HgZn₂Sn₃P₆ (P4̄m2) | LAK (remark: doubtful: it includes the strain energy of another functional's geometry) | energy of formation: -0.2 eV per atom
SrTiNi2Bi2 (R3m) | PET-OMat-S (machine-learned potential) | volume: 23 Å³ per atom
KYHg2Cl8 (Cm) | PBEsol | volume: 33 Å³ per atom
BaSnZr₂O₆ (Pmm2) | AM05 | calculated smallest direct gap: 2.893 eV
SnGePb6 (P-42m), +1.5% biaxial strain in the (001) plane, other dimensions held | r2SCAN | calculated band gap: 0.0 eV
HfSSe (P3m1), +1% biaxial (0001) strain at constant perpendicular cell length | r2SCAN | calculated band gap: 1.0 eV
VTiSi₂ (Cmmm), under uniaxial strain of -1.5% in the [001] direction | r2SCAN | longest distance from Si to its first shell of neighbours: 2.849 Å | mean transverse strain: 0.548 %
columbite titanium(IV) oxide, -1.5% (010) biaxial strain | vdW-DF-cx | volume: 10 Å³ per atom [experiment: unstrained TiO2 (P42/mnm): volume 10.41 Å³/atom (diffraction)]
CoPtNi2Si4 (Pm), -2% biaxial strain in the (010) plane | GFN1-xTB (tight binding) (remark: doubtful: it relaxed to a cell whose proportions differ from the given one's by over 8%) | energy relative to the unstrained cell: 4.863 meV/atom | mean in-plane stress, positive in tension: -2.789 GPa
GaSn₄ (Ccce) | LAK (remark: doubtful) | density of states within about 0.2 eV of the Fermi level: 0.499 states/eV per atom
Sr₂HfSnO₆ (P4/m) | LDA (remark: doubtful: it includes the strain energy of another functional's geometry) | energy of formation: -3.1 eV per atom
Ba₂Ti₂O₅S (Pmm2) | PBE | calculated band gap: 1.3 eV
epsilon-Cu3Sn (Pmmn), +2.4% biaxial strain in the (001) plane | LDA | volume: 14 Å³ per atom [experiment: unstrained Cu3Sn (Pmmn): volume 14.05 Å³/atom (diffraction)]
cupric selenate (CuSeO₄) (Cmcm), under uniaxial strain of +0.75% in the [100] direction | PBEsol | largest spin moment on one atom: 0.632 μB | energy relative to the unstrained cell: 0.230 meV/atom | uniaxial stress, positive in tension: 0.946 GPa [experiment: unstrained CuSeO4 (Pnma): ordered moment 0.9 μB (for Cu, 7.2 K)]
SnSi2Ge3 (I-4m2) | PBE (remark: doubtful: the gap is so narrow that the bands may be inverted) | hole mass (harmonic mean over directions): 0.057 m_e
ordered Ba₀.₅Sr₀.₅H₂ (P4/mmm) | PBE | mean electron mass: 0.52 electron masses
In2Ga3AlP6 (Cm) | GFN1-xTB (tight binding) | lowest optical phonon at the zone centre (negative if imaginary): 50.41 cm⁻¹
ZrNi₄Sn (F4̄3m) | WC | density of states within about 0.2 eV of the Fermi level: 0.950 states/eV per atom
calcium metaniobate (CaNb₂O₆) (Pbcn), -0.75% (001) biaxial strain | PET-MAD-S 1.6+D3(BJ) (machine-learned potential) | volume: 12 Å³ per atom [experiment: unstrained CaNb2O6 (Pbcn): volume 12.41 Å³/atom (diffraction)]
Co3Ni4Cu (P2/m) | SevenNet-0 (machine-learned potential) | energy of formation: 0.1 eV per atom
ZrWN₂ (P4/mmm) | MACE-MPA-0 (machine-learned potential) | energy of formation: -0.8 eV per atom
BaSrReSnO₆ (P3m1), with the lattice vectors of BaSrMnSnO₆ | PBE | mean distance to the nearest neighbour: 2.178 Å | mean distance from the Re site to its 6 nearest neighbours: 2.050 Å
ZrNbO4 (P-4m2) | LDA | lowest optical phonon at the zone centre (negative if imaginary): 124.0 cm⁻¹
Ge2TiSbTe5 (P3m1), -2% uniaxial strain along [11-20] | rev-vdW-DF2 | mean transverse strain: 0.640 %
VSe2, sheet, +1% biaxial strain in its plane | HSE06 | largest spin moment on one atom: 1.335 μB
TaN (I41md), +2% biaxial strain in the (001) plane | GW (G0W0@PBE) | calculated smallest direct gap: 1.000 eV
Ca₂AgGe (Amm2) | PET-OMat-S (machine-learned potential) | volume: 26 Å³ per atom
TiW (Pm-3m), -1% biaxial strain in the (001) plane | PBE | density of states within about 0.2 eV of the Fermi level: 1.668 states/eV per atom | mean Fermi velocity: 4.434 10⁵ m/s | energy relative to the unstrained cell: 1.872 meV/atom | mean in-plane stress, positive in tension: -1.654 GPa
W4SeS7 (Cm) | PBE0@PBE | calculated smallest direct gap: 2.712 eV
NbMo7 (C2/m) | RPBE | lowest optical phonon at the zone centre (negative if imaginary): 140.5 cm⁻¹
Sn4SSe3 (Pm), -1% uniaxial strain along [001] | PBE | mean electron mass: 0.18 electron masses
infinite-layer CaFeO₂ (P4/mmm) | PBEsol | net moment: 0.7 μB per atom